| crystal | symmetry | system | functional | theoretical band gap [eV] | observed |
|---|---|---|---|---|---|
| Se2 Sn1 | Fd-3m | - | DFT (LDA) | 0.20 | Se2 Sn1 (trigonal, P-3m1): band gap = 0.97 eV (indirect) |
| Al1 Ga2 P4 Sc1 | I212121 | - | DFT (PBE) | 1.34 | - |
| C3 Nb1 Si2 | P3m1 | (11-20) surface, 9.4 Å film | DFT (LDA) | 0.00 | - |
| O2 Sn1 Sr1 | P21/m | (010) surface, 8.9 Å film | HSE06@PBE | 2.82 | - |
| B-phase VO2 | - | (001) surface, 12.3 Å film | DFT (PBE) | 0.00 | VO2 (C2/m): band gap = 0.6 eV (give or take 0.1, in a phase that strain holds, at an unstated temperature, by infrared spectroscopy and ellipsometry, on a twinned crystal) |
| In2 N5 Sc2 Y1 | Imm2 | (010) surface, 4.6 Å film | PBEsol0 | 2.64 | - |
| Ag1 Cu1 Sn1 | I4/mmm | (001) surface, 12.6 Å film | DFT (r2SCAN) | 0.00 | - |
| In1 N1 | F-43m | - | PBE+rVV10L | 0.00 | band gap = 0.61 eV (zincblende, direct) |
| Al3 As3 B2 P2 | R3m | (11-20) surface, 5.6 Å film | DFT (PBEsol) | 0.00 | - |
| S1 Se1 W1 | P-3m1 | freestanding sheet, 3 layers | PBE+D3(BJ) | 0.76 | S1 Se1 W1 (P3m1): optical gap = 1.89 eV (film, 1 layer, 4 K, reflectance contrast and photoluminescence) |
| MgPbO2 | P4mm | sheet, 2 layers | PBE0@PBE | 3.28 | - |
| As2 Cd1 O6 | P-31m | (11-20) surface, 9.8 Å film | DFT (PBEsol) | 1.51 | - |
| As2 Hf1 Mo1 | Imm2 | - | AM05 | 0.00 | - |
| diamond cubic Si | Fd-3m | (001) surface, 8.2 Å film, hydrogen-capped | hybrid DFT (HSE06) | 2.18 | bulk Si (diamond structure, Fd-3m): band gap = 1.12 eV |
| Ga1 O3 Y1 | R-3c | - | DFT (PBE) | 3.71 | - |
| Al2 C1 S1 | R3m | - | HSE06@PBE | 1.74 | - |
| C1 Zn2 | P42/mnm | (001) surface, 6.6 Å film | optB86b-vdW | 0.00 | - |
| HgIn2Se4 | C2 | - | HSE06@PBE | 1.32 | HgIn2Se4 (I-4): band gap = 1.58 eV (experimental column of Table 2) |
| Hf1 O4 Zn2 | Fd-3m | - | DFT (PBE) | 2.73 | - |
| B1 N1 | P-6m2 | freestanding sheet, 2 layers | HSE06@PBE | 5.71 | B1 N1 (P-6m2): optical gap = 5.83 eV (film, 1 layer, UV-vis absorption) |
| Ge1 O8 Si2 Sn1 | Pm | - | GW (G₀W₀@PBE) | 4.49 | - |
| B2 RuTi | Pm-3m | (110) surface, 17.2 Å film | DFT (r2SCAN) | 0.00 | bulk RuTi (B2, Pm-3m): band gap = 0 eV (a metal, no gap) |
| In1 O4 Sc1 Zn1 | R3m | - | hybrid DFT (HSE06) | 3.49 | - |
| H1 Si4 | - | freestanding sheet, with Br for the outermost H | HSE06@PBE | 1.47 | - |